Calculations on orthorhombic Ca2 Sn1 Te3 (Immm) (+1% axial strain in the [010] direction) with DFT-PBEsol yield a theoretical smallest valence-to-conduction band gap at the same k-point of 1.212 eV.
Calculations on tetragonal Bi2 O1 S2 (P4/nmm) (+3% biaxial strain parallel to (110), zero out-of-plane strain) with rSCAN yield a theoretical smallest valence-to-conduction band gap at the same k-point of 1.105 eV. In experiments on unstrained Bi2 O1 S2 (tetragonal layered, CeOBiS2 type, P4/nmm), the band gap is 0.99 eV (powder, diffuse reflectance).
Calculations on rhombohedral Al3 Ga4 N7 (R3m) with DFT-HSE06 yield a theoretical smallest valence-to-conduction band gap at the same k-point of 3.607 eV and a directional harmonic mean hole mass ⟨1/mh*⟩⁻¹ of 0.723 m0.
Calculations on monoclinic nickel diphosphide (C2/c) with GAM yield a theoretical smallest valence-to-conduction band gap at the same k-point of 0.688 eV. In experiments on NiP2 (C2/c), the optical gap is 0.73 eV (300 K, direct).
Calculations on rhombohedral Cd2 Pb2 S1 Se3 (R3m) (at the lattice parameters of Sn2Cd2SSe3) with DFT-HSE06 yield a theoretical smallest valence-to-conduction band gap at the same k-point of 1.142 eV.
With r2SCAN+SOC, we obtain for rhombohedral Ag1 Au1 F6 (R-3) a theoretical smallest valence-to-conduction band gap at the same k-point of 1.079 eV.
Calculations on Ga2Se5 (I4/m) with PBEsol+D3(BJ) yield a theoretical smallest valence-to-conduction band gap at the same k-point of 1.627 eV.
Calculations on tetragonal Fr2 H3 Rb1 (I4/mmm) ((100) biaxial strain, ε = -3%) with DFT-HSE06 yield a theoretical smallest valence-to-conduction band gap at the same k-point of 3.007 eV.
Calculations on tetragonal magnesium selenate (MgSeO4) (I-4) ((001) biaxial strain, ε = +0.75%) with DFT-HSE06 yield a theoretical smallest valence-to-conduction band gap at the same k-point of 6.294 eV.
With MVS, we obtain for orthorhombic Ga1 In1 S2 Se1 (Cmc2_1) (uniaxial strain ∥ [010]: -2.25%, transverse dimensions constant) a theoretical smallest valence-to-conduction band gap at the same k-point of 2.714 eV.
With HSE12s, we obtain for monoclinic Bi1 Sb1 Se1 Te2 (C2/m) a theoretical smallest valence-to-conduction band gap at the same k-point of 0.497 eV.
With mBEEF, we obtain for chalcopyrite beryllium silicon nitride ((110) biaxial strain, ε = -1%) a theoretical smallest valence-to-conduction band gap at the same k-point of 4.304 eV.
With HSE06+D3, we obtain for CaClI (C2/m) (at 2 GPa) a theoretical smallest valence-to-conduction band gap at the same k-point of 5.197 eV.
Calculations on scheelite-type barium tungsten oxide (I4_1/a) with DFT-HSE06 yield a theoretical smallest valence-to-conduction band gap at the same k-point of 6.382 eV.
Calculations on monoclinic Sb1 Sc1 Se3 (P2_1/m) with GLLB-SC yield a theoretical smallest valence-to-conduction band gap at the same k-point of 1.658 eV.
With DFT-PBEsol, we obtain for AuAgCl6 (P312) (+1.12% shear strain between [0001] and [1-100]) (remark: doubtful: the gap is so narrow that the bands may be crossed or inverted) a theoretical smallest valence-to-conduction band gap at the same k-point of 0.181 eV.
Calculations on Mg2SiGeSe6 (R3) with HSE12s yield a theoretical smallest valence-to-conduction band gap at the same k-point of 1.311 eV and a directional harmonic mean hole mass ⟨1/mh*⟩⁻¹ of 0.478 m0.
With HSEsol+SOC, we obtain for ZrF4 (Fdd2) a theoretical smallest valence-to-conduction band gap at the same k-point of 8.420 eV.
Calculations on trigonal As1 Ga2 Sb1 (P3m1) (pressurized to 4 GPa) with r2SCAN0 yield a theoretical smallest valence-to-conduction band gap at the same k-point of 1.101 eV. In experiments on GaAs0.5Sb0.5 (alloy, F-43m) at ambient pressure, the band gap is 0.81 eV.
Calculations on YGeNO2 (Imma) with DFT-PBEsol yield a theoretical smallest valence-to-conduction band gap at the same k-point of 1.606 eV.
With HSEsol, we obtain for monoclinic Ga1 In3 P2 Sb2 (Cm) (pressurized to 1 GPa) a theoretical smallest valence-to-conduction band gap at the same k-point of 0.319 eV.
Calculations on monoclinic Ba1 O8 P2 Zr1 (C2/m) (at the lattice parameters of BaGeP2O8) with DFT-HSE06 yield a theoretical smallest valence-to-conduction band gap at the same k-point of 6.401 eV.
Calculations on rhombohedral Cd1 S2 Se3 Zn4 (R3m) with DSH yield a theoretical smallest valence-to-conduction band gap at the same k-point of 2.855 eV.
With HSE03, we obtain for CsLi5Bi2 (P3m1) a theoretical smallest valence-to-conduction band gap at the same k-point of 0.200 eV.